Computed values

## CoAl₂O₄ spinel
PBEsol results
remark: not the ground state; doubtful
largest local spin magnetic moment μ_spin: 2.352 μ_B
observed: ordered moment 1.9 μB (spinel, for Co, 3 K, neutron powder diffraction)

## AlB7N8 (space group Pmm2)
GFN1-xTB (tight binding) results
remark: doubtful: it relaxed to a cell whose proportions differ from the given one's by over 8%
hole effective mass (harmonic mean over directions): 1.524 m₀

## PbSnHfNbO₆ (space group F-43m, No. 216)
MACE-MPA-0 (machine-learned potential) results
formation energy: -2.32 eV per atom

## IrCo7 (space group Fmmm)
PBEsol results
total magnetic moment per atom: 1.44 μB/atom

## gray antimony (Sb), biaxially strained by +2.25% in the (11-20) plane, cell otherwise fixed
PBEsol results
mean nearest-neighbor separation: 2.931 Å
minimum first-shell distance around Sb: 2.931 Å
maximum first-shell bond length around antimony: 3.407 Å

## YLuO₃ (space group P6₃/mmc, No. 194)
PBE results
volume per atom: 14.8 Å³/atom

## Mg4Hg3O7 (space group R-3m)
PBE results
remark: doubtful
average DOS within approximately ±0.4 eV of the Fermi level: 0.064 states/eV per atom

## NbVO₄ (space group I4₁md, No. 109)
PBEsol results
total magnetic moment per atom: 0.33 μB/atom

## YbSi (space group Cmcm, No. 63), under uniaxial strain of +0.8% in the [100] direction
MACE-MPA-0 (machine-learned potential) results
remark: without LO-TO splitting
ω_max(Γ): 360 cm⁻¹

## Zn₂Br₃I (space group P-6m2, No. 187)
SevenNet-0 (machine-learned potential) results
volume per atom: 31.6 Å³/atom

## ScInN₂ (space group P3m1, No. 156)
optB88-vdW results
remark: doubtful: it includes the strain energy of another functional's geometry
formation energy: -1.00 eV per atom

## LaRu₂Si₂ (space group I4/mmm, No. 139)
WC results
average DOS within approximately ±0.2 eV of the Fermi level: 0.444 states/eV per atom

## ZrWSi₄ (space group P2, No. 3)
PBEsol results
average DOS within approximately ±0.4 eV of the Fermi level: 0.279 states/eV per atom

## spinel CdIn₂O₄, +2.4% biaxial strain parallel to (001)
PBE results
volume per atom: 14.7 Å³/atom
observed: unstrained CdIn2O4 (Fd-3m): volume 13.75 Å³/atom (diffraction)

## LaLuO₃ (space group P3m1, No. 156), -0.75% biaxial strain parallel to (0001)
PW91 results
volume per atom: 14.8 Å³/atom

## wurtzite InP (space group P63mc), +1.6% uniaxial strain along [1-100], other dimensions held
Vashishta (force field) results
total energy per atom referenced to zero strain: 2.130 meV per atom
uniaxial stress σ (positive in tension): 1.633 GPa

## GeSi3 (space group R3m), at 4 GPa
PBEsol results
remark: without LO-TO splitting
ω_max(Γ): 514 cm⁻¹
observed: Si0.75Ge0.25 (diamond-type random alloy, Fd-3m): highest zone-centre phonon 502 cm⁻¹ (film, 300 K, Raman scattering)

## ScVC₂ (space group R-3m, No. 166), +2.4% biaxial strain parallel to (10-10)
PBEsol results
average DOS within approximately ±0.2 eV of the Fermi level: 0.233 states/eV per atom
mean Fermi speed: 4.059 10⁵ m/s

## GaNbS2Se2 (space group P2/m)
PBEsol results
remark: doubtful: it includes the strain energy of another functional's geometry
formation energy: -0.63 eV per atom

## Zr₄O₇Te (space group Pmm2, No. 25), under uniaxial strain of -2.4% in the [010] direction
PET-OMAD-S (machine-learned potential) results
volume per atom: 13.9 Å³/atom

## HfNiSi₂ (space group Pmma, No. 51), external pressure of 3 GPa
PBE results
maximum first-shell bond length around silicon: 2.750 Å
relative volume variation: -2.124 %

## In8MoSSe6 (space group P3m1)
HSE06 results
calculated VBM–CBM gap: 0.00 eV

## diamond cubic Sn
PBE+SOC results
average DOS within approximately ±0.2 eV of the Fermi level: 0.084 states/eV per atom

## Mg₂TlAlCl₈ (space group Cmmm, No. 65), external pressure of 2 GPa
PBEsol results
volume per atom: 23.0 Å³/atom

## CuAl₅ (space group Pmmn, No. 59)
EAM (force field) results
modulus of rigidity (Hill average): 39.23 GPa
polycrystalline Young's modulus (Hill): 106.2 GPa
Poisson's ratio (Hill): 0.353
longitudinal sound velocity v_l (polycrystalline): 6.811 km s⁻¹
transverse sound velocity v_t of the polycrystalline aggregate: 3.246 km s⁻¹
Debye temperature Θ_D from the average sound velocity: 443.2 K

## TaGe₂Sb (space group R3m, No. 160), +1% biaxial strain parallel to (0001)
PBEsol results
average DOS within approximately ±0.2 eV of the Fermi level: 0.536 states/eV per atom
mean Fermi speed: 3.815 10⁵ m/s
total energy per atom referenced to zero strain: 1.333 meV per atom
average in-plane stress (tensile positive): 1.233 GPa

## PbSi₂N₄ (space group P2₁/m, No. 11)
r2SCAN results
volume per atom: 12.9 Å³/atom

## WMoSe2Te2 (space group P3m1), +3% biaxial strain in the (0001) plane
rev-vdW-DF2 results
strain perpendicular to the (0001) plane: -1.368 %

## Co₃NiTi₂ (space group Amm2, No. 38)
PBEsol results
volume per atom: 11.6 Å³/atom

## ZrCr₃N₄ (space group Cmmm, No. 65), external pressure of 6 GPa
r2SCAN results
average DOS within approximately ±0.2 eV of the Fermi level: 0.183 states/eV per atom
degree of spin polarisation around E_F: -13.89 %
largest local spin magnetic moment μ_spin: 2.811 μ_B

## WMoS₄, 2D sheet, isotropic in-plane strain of -1%
PBE results
mean nearest-neighbor separation: 2.408 Å
vertical distance between the top and bottom atoms: 3.157 Å
minimum first-shell distance around Mo: 2.408 Å
maximum first-shell bond length around molybdenum: 2.414 Å

## In₄SeS₃ (space group P3m1, No. 156)
PET-MAD-S 1.6+D3(BJ) (machine-learned potential) results
remark: without LO-TO splitting
ω_max(Γ): 296 cm⁻¹